formula	symmetry	system	functional	mean atomic volume [Å^3/atom]	measured
AuInPb	No. 216	-	r2SCAN meta-GGA	26.2	-
ScRu2Be3	No. 191	-	DFT (PBE)	12.8	-
Na2Co3S4	No. 8	-	r2SCAN meta-GGA	19.2	-
cesium copper trichloride	No. 60	-	DFT (PBE)	30.7	CsCuCl3 (P6122): volume 26.94 Å³/atom (diffraction)
Ni7O8	No. 123	-	r²SCAN+U	9.5	-
UWCN	No. 62	without spin polarization	r2SCAN meta-GGA	12.2	-
YCCl	P21/c	-	r²SCAN+rVV10	19.9	-
Nb4O5	No. 137	-	r2SCAN meta-GGA	11.9	volume 11.83 Å³/atom (diffraction)
TiTa4SiC4	No. 186	-	DFT (PBE)	12.1	-
lutetium oxychloride	No. 129	-	r²SCAN+D4	15.9	-
MnOF2·2H2O	No. 12	-	r²SCAN+rVV10	8.0	-
BeBrF	Cmc21	-	r²SCAN+rVV10	18.6	-
CuScS2	P1	-	r2SCAN meta-GGA	18.3	CuScS2 (P3m1): volume 18.40 Å³/atom (diffraction)
Ca2MnPCl3	No. 156	-	r2SCAN meta-GGA	25.6	-
MgFe5O8	F-43m	-	r²SCAN+U	10.9	-
magnesium thiogallate	No. 164	-	r²SCAN+rVV10	20.6	MgGa2S4 (C2/c): volume 20.81 Å³/atom (diffraction)
Sc2Sn3I8Br4	No. 3	-	r²SCAN+rVV10	38.5	-
niobium oxide diiodide	No. 5	-	r²SCAN+rVV10	27.1	-
RbTiI3	Pnma	-	r²SCAN+U	40.9	RbTiI3 (P63cm): volume 38.58 Å³/atom (diffraction)
LaMgCoIn4	No. 123	-	r2SCAN meta-GGA	23.2	-
AgCoMn2Se4	No. 82	-	r2SCAN meta-GGA	23.9	-
MnIr	No. 141	-	r2SCAN meta-GGA	13.8	MnIr (P4/mmm): volume 13.53 Å³/atom (diffraction)
Ba2Cr3NiAs4	P-1	-	r2SCAN meta-GGA	22.5	-
ScRhF6	R-3	-	r2SCAN meta-GGA	13.2	-
Rh8Ag4Te5	No. 87	-	r2SCAN meta-GGA	18.0	-
FeCo4Al3	No. 229	-	r2SCAN meta-GGA	11.3	-
AgF2	P41212	-	HSE06 hybrid DFT	15.0	AgF2 (Pbca): volume 13.59 Å³/atom (diffraction)
SrMgAl	Imm2	-	r2SCAN meta-GGA	28.7	-
MgMn4O8	Imm2	-	r²SCAN+U	11.1	-
Ti6IrCu	No. 200	-	r2SCAN meta-GGA	15.6	-
ZrTiNi6	R-3m	-	r2SCAN meta-GGA	12.1	-
V3Be2	P4/mbm	-	r2SCAN meta-GGA	11.4	-